| formula | symmetry | system | method | remark | result | observed |
|---|---|---|---|---|---|---|
| ZrNbSn2Sb2 | P4mm | on the lattice of ZrNbGe2Sb2 | PET-OMat-S (machine-learned potential) | - | min. optical phonon freq. at Γ (imag. as negative) 92.20 cm⁻¹ | - |
| In5GaSe6 | Cm | - | rVV10 | - | CBM effective mass 0.11 mₑ | - |
| AgAlSiSe4 | I-4 | - | PBEsol | - | V/N 24 Å3/atom | - |
| BiAs3S6 | Pmc2_1 | - | vdW-DF-cx | doubtful: it includes the strain energy of another functional's geometry | mixing energy relative to As2S3 and Bi2S3 in the Pnma structure 23.60 meV/atom | - |
| ScTi | P-3m1 | m/n superlattice, m = 2, n = 2 | LDA | - | density of electronic states g(E) within roughly 0.4 eV on either side of the Fermi level 1.422 states/eV per atom; maximum site-projected spin moment 0.000 Bohr magnetons | - |
| tungsten diboride (WB2) | Pmmn | - | WC | - | calculated bandgap 0.0 eV | WB2 (P63/mmc): band gap 0 eV (metallic, no gap) |
| BaLa2Co | R3m | - | r2SCAN | - | V/N 37 Å3/atom | - |
| Na2Mg2PSb | P4mm | - | MGGAC | doubtful | directionally averaged hole effective mass (harmonic mean) 0.565 mₑ | - |
| VRuBi | F-43m | - | HSE06 | - | calculated minimum vertical band gap 1.640 eV | - |
| MgIrSb | F-43m | - | HISS | - | calculated bandgap 0.0 eV | - |
| HgGeS | P3m1 | +1.2% biaxial strain in the (0001) plane | r2SCAN+rVV10 | - | V/N 25 Å3/atom | - |
| SrCu2GeS3Se | P1 | - | MS0 | - | CBM effective mass 0.48 mₑ | - |
| scheelite-type scandium orthovanadate | I4_1/a | (001) biaxial strain, ε_∥ = +1.5%, ε_⊥ = 0 | PBEsol | - | min. optical phonon freq. at Γ (imag. as negative) 171.0 cm⁻¹; average high-frequency dielectric constant 6.100; zero-frequency electronic refractive index (directional average) 2.470; signed birefringence (n_ε − n_ω) -0.175 | - |
| In2CF2 | P-3m1 | - | r2SCAN | - | V/N 13 Å3/atom | - |
| iodine(I) bromide (IBr) | P2_1/c | in the ICl lattice | HSE06+D3(BJ) | - | min. optical phonon freq. at Γ (imag. as negative) 18.37 cm⁻¹ | - |
| V3MoRu2 | P4/mmm | - | PBEsol | - | E_form -0.2 eV/atom | - |
| Ba2TiFeO6 | Fm-3m | - | PET-OMat-S (machine-learned potential) | - | polycrystalline longitudinal elastic wave velocity v_l 6.190 km/s; polycrystalline shear wave velocity 3.469 km/s; Debye temperature Θ_D from the average sound velocity 484.7 K | - |
| K3Zn2F7 | I4/mmm | +2.4% biaxial strain in the (100) plane | optB88-vdW | - | strain energy E_s 6.068 meV/atom; average in-plane stress (tensile positive) 2.509 GPa | - |
| AlB4N5 | Imm2 | - | HSE06 | - | calculated bandgap 4.7 eV | - |
| CaSc2Se4 | I422 | in the CaAl2Se4 lattice | DD-r2SCANH | - | calculated minimum vertical band gap 2.281 eV | - |
| Mg2ZnC3N6 | C2/m | - | PBEsol | doubtful: it relaxed to a cell whose proportions differ from the given one's by over 8% | polycrystalline longitudinal elastic wave velocity v_l 6.944 km/s; polycrystalline shear wave velocity 2.992 km/s; Debye temperature Θ_D from the average sound velocity 456.5 K | - |
| ZnCd3S3Se | P3m1 | P = 1 GPa | r2SCAN+D4 | - | calculated minimum vertical band gap 1.240 eV | - |
| LaNi2As2 | I4/mmm | -1.5% (001) biaxial strain | r2SCAN | - | min. optical phonon freq. at Γ (imag. as negative) 26.25 cm⁻¹ | - |
| RbCsZn2As2 | P-3m1 | - | HSE06 | - | a-axis length 7.401 Å; lattice constant b 4.273 Å; c-axis lattice parameter 11.42 Å; theoretical density 4.588 g/cc; mean NN distance 2.901 Å; average distance from As to its 3 nearest neighbors 2.467 Å | - |
| Y2C3N6 | C2/m | - | HSE06 | - | calculated minimum vertical band gap 3.797 eV | - |
| KNa2Au3P2 | R-3m | - | PBEsol | - | V/N 23 Å3/atom | - |
| MgRuPb2O6 | C2/m | - | PBEsol | - | magnetization M 0.1 μB per atom | - |
| CdMg2SeTe2 | C222 | - | vdW-DF | - | V/N 31 Å3/atom | - |
| Sr4MgSe5 | R-3m | - | PET-OMAD-S (machine-learned potential) | - | V/N 28 Å3/atom | - |
| RbLuTe2 | P63/mmc | - | PET-MAD-S 1.6 (machine-learned potential) | - | V/N 36 Å3/atom | - |
| MgTiZr2C | P4/mmm | in the MgScZr2C lattice | PBEsol | - | basal-plane ρ_e-ph at 300 K 38.44 μΩ·cm; c-axis ρ_e-ph at 300 K 37.81 μΩ·cm; λ 0.335; electronic mean free path ℓ at 300 K 4.416 nm | - |
| Hg4STe3 | R3m | - | r2SCAN | - | min. optical phonon freq. at Γ (imag. as negative) 14.02 cm⁻¹ | - |